We ran MACE-MPA-0 (machine-learned potential) on IrPdGe (P63/mmc) and found that its mean atomic volume is 14.7 Å3/atom.
When HfZrGe2O8 (No. 82) (+0.5% axial strain in the [110] direction) is calculated with PBE, the strain-induced change in total energy is 0.183 meV atom⁻¹ and the axial stress under uniaxial loading (tensile positive) is 1.307 GPa.
We ran PBE on Fe6Co6PtNi (No. 99) (-1.5% axial strain in the [100] direction) and found that its N(E) within ~0.4 eV of E_F is 0.857 states/eV per atom, its spin polarization near E_F is -59.66 %, its maximum atom-resolved spin moment is 2.795 μB, its strain-induced change in total energy is 0.967 meV atom⁻¹ and its axial stress under uniaxial loading (tensile positive) is -1.819 GPa.
When NiAs-type TiAs (No. 194) ((0001) in-plane biaxial strain of +1.6%, no out-of-plane cell relaxation) is calculated with PET-MAD-S 1.6 (machine-learned potential), the lowest optical phonon frequency at Γ (imaginary shown as negative) is 182.9 cm-1.
We ran PBEsol on VCo2Si (Fm-3m) and found that its density ρ is 7.376 g/cm³, its ⟨d_NN⟩ is 2.433 Å, its a-axis length is 5.618 Å and its mean distance d_avg of the 8 nearest atoms from the V site is 2.433 Å. Experiment gives VCo2Si (Fm-3m) a = 5.659 Å.
We ran LDA on WReS2Se2 (No. 187) and found that its heat of formation is -0.51 eV/atom.
When HgGe4S5 (No. 139) (at the lattice parameters of PbGe4S5) is calculated with vdW-DF-C09, the N(E) within ~0.2 eV of E_F is 0.116 states/eV per atom.
We ran PET-OMAD-S (machine-learned potential) on Sr2TaHfO6 (No. 123) (pressure: 5 GPa) and found that its mean atomic volume is 13.0 Å3/atom.
We ran PBE on LuAg2GaO4 (No. 2) (C2/m atomic arrangement) and found that its a-axis length is 3.249 Å, its lattice parameter b is 5.577 Å, its length of lattice vector c is 6.520 Å, its density ρ is 7.689 g/cm³ and its ⟨d_NN⟩ is 2.077 Å.
We ran PW91 on NbP (No. 187) and found that its N(E) within ~0.2 eV of E_F is 0.278 states/eV per atom.
When GeZrO4 (No. 115) is calculated with LDA+U (remark: doubtful), the harmonic mean of the directional hole effective masses is 1.438 m_e.
When TiTeSe (No. 156) (at the lattice parameters of PdTeSe) is calculated with optB88-vdW (remark: doubtful), the N(E) within ~0.2 eV of E_F is 0.492 states/eV per atom.